First-principles data

With MS0, we obtain for ZrV2O7 (Pa-3) (remark: doubtful: it includes the strain energy of another functional's geometry) a heat of formation of -2.9 eV per atom.

With r²SCAN, we obtain for Zn2Ge3O8 (C2/m, monoclinic) a heat of formation of -1.7 eV per atom.

With r²SCAN, we obtain for Ta2WTiC4 (I-4m2, tetragonal) a heat of formation of -0.6 eV per atom.

Calculations on Zr4CN2O (Cmmm, orthorhombic) with LDA (remark: doubtful: it includes the strain energy of another functional's geometry) yield a heat of formation of -2.1 eV per atom.

Calculations on YNbSn (P4/nmm, tetragonal) with MS1 (remark: doubtful: it includes the strain energy of another functional's geometry) yield a heat of formation of -0.5 eV per atom.

With PBEsol, we obtain for Ba2HfO4 (I4/mmm) a heat of formation of -3.2 eV per atom.

Calculations on GaBNP (C2/m, monoclinic) with r2SCAN+D3(BJ) yield a heat of formation of -0.4 eV per atom.

With r2SCAN+rVV10, we obtain for a sheet of ZrTe (P4/nmm) (1 layer) a heat of formation of -0.9 eV per atom.

Calculations on Co5InAl4 (P4/mmm, tetragonal) with HSE06 (remark: doubtful: it includes the strain energy of another functional's geometry) yield a heat of formation of -0.3 eV per atom.

With PET-OMAD-S (machine-learned potential), we obtain for SrGe2 (R-3m) a heat of formation of -0.5 eV per atom.

With r2SCAN+SOC, we obtain for CuInS2 (Pnma) (remark: doubtful: it includes the strain energy of another functional's geometry) a heat of formation of -0.6 eV per atom. Experiment gives CuInS2 (I-42d) a formation enthalpy of -222 kJ/mol (give or take 0.034, from 902 to 1,110 K, by Knudsen-cell mass spectrometry).

Calculations on CoPtB2 (C2/m, monoclinic) with HSE06 yield a heat of formation of 0.0 eV per atom.

Calculations on Ir2Rh2Zn2AlIn (P-42m, tetragonal) with PBEsol yield a heat of formation of -0.4 eV per atom.

Calculations on Ba6ZnIn3Ge4 (C2, monoclinic) with SOGGA (remark: doubtful: it includes the strain energy of another functional's geometry) yield a heat of formation of -0.5 eV per atom.

With MACE-MPA-0 (machine-learned potential), we obtain for Co3Zn2Ge2 (R-3m, rhombohedral) a heat of formation of -0.2 eV per atom.

Calculations on HgPtCl6 (C2/m, monoclinic) with LDA (remark: doubtful: it includes the strain energy of another functional's geometry) yield a heat of formation of -0.7 eV per atom.